Calculations on the (010) surface of CoAsS [Pmn21] (13.6 Å film) with vdW-DF2 (remark: doubtful: it includes the strain energy of another functional's geometry) yield a surface energy of 1.19 J/m2.
Calculations on a (10-10) film of gallium fluoride (thickness: approx. 7 Å) with PBEsol yield an a-axis length of 4.988 Å, a unit-cell edge length b of 13.12 Å, a nearest-neighbor distance averaged over all atoms of 1.804 Å and a separation of the outermost nuclei along the surface normal of 8.317 Å.
Calculations on the (11-20) surface of CsScMnBr6 [P312] (3.4 Å film) with HISS yield a calculated band gap Eg of 4.69 eV.
Calculations on the (112̄0) surface plane of SrAg₂Te₂ [P3̄m1] (13.9 Å thick) with HSE06 yield a calculated smallest direct gap of 1.901 eV.
With HSE06, we obtain for the (010) surface of TlAuI6 [C2/m] (11.2 Å film) a surface energy of 0.04 J/m2.
Calculations on the neutral Sr vacancy (V_Sr) in SrPd₂Au₄ [I4/mmm] (28-atom simulation cell, with respect to the elemental phases) with vdW-DF3-opt1 (remark: doubtful: it includes the strain energy of another functional's geometry) yield a formation energy E_f of 4.25 eV.
Calculations on a P-on-S substitution (P_S) (site 2 of 2) in Mo₄S₂SeTe₅ [P3m1] (1-in-6 replacement) with TPSS yield a calculated HOMO-LUMO energy gap ΔEHL of 0.000 eV.
Calculations on a neutral P-on-Ga antisite (P_Ga) (site 5 of 8) in Ga₈P₃As₅ [R3m] (48-atom host supercell) with HISS yield a calculated largest energy gap near the Fermi level of 0.695 eV and a calculated HOMO-LUMO energy gap ΔEHL of 0.695 eV.
Calculations on a Co-on-P substitution (Co_P) in silver thiophosphate [Pmn2₁] (1-in-4 replacement) with optB88-vdW yield a calculated largest energy gap near the Fermi level of 0.477 eV and a calculated HOMO-LUMO energy gap ΔEHL of 0.288 eV. As measured, undoped Ag3PS4 (Pmn21) has an optical gap of 2.43 eV (at room temperature, by diffuse reflectance).
With r²SCAN, we obtain for the (100) surface plane of LaPdSb₂ [P4/nmm] (8.9 Å thick) a surface energy of 0.81 J/m2.
Calculations on Fr2LiYAt6 [I4/mmm] with HSE06 (remark: doubtful) yield a calculated largest energy gap near the Fermi level of 3.470 eV and a calculated HOMO-LUMO energy gap ΔEHL of 3.470 eV.
Calculations on RuCo₂PtSi₂ [P4mm] with PBEsol yield a magnetization M of 0.12 Bohr magnetons per atom.
With HSE06, we obtain for the (112̄0) surface plane of NiCu₃Al₃ [R3m] (4.0 Å thick) a vacuum work function of 4.44 eV.
With r²SCAN, we obtain for the (100) surface plane of RhCoP [P4/nmm] (8.8 Å thick) a nearest-neighbor distance averaged over all atoms of 2.211 Å, a separation of the film's two opposite outermost atomic planes of 7.010 Å and a shortest interatomic distance d_min of 2.165 Å.
With HSE06, we obtain for the neutral Si vacancy (V_Si) in SrAlSiN₃ [P2₁] (48-atom simulation cell, with respect to the elemental phases) (remark: doubtful: it includes the strain energy of another functional's geometry) a formation energy E_f of 11.47 eV.
Calculations on the neutral Pd vacancy (V_Pd) in Ti₂PdIn [P4/mmm] (32-atom simulation cell, with respect to the elemental phases) with PET-OMAD-S (machine-learned potential) yield a formation energy E_f of 2.52 eV.